DFT results

## α-SrSi2
r²SCAN results
longitudinal speed of sound in a polycrystal: 5.696 km/s
transverse speed of sound in a polycrystal: 3.221 km/s
elastic Debye temperature: 373.2 K
expt.: Debye temperature 380 K (polycrystal, from elastic constants, quoted from Hashimoto et al.)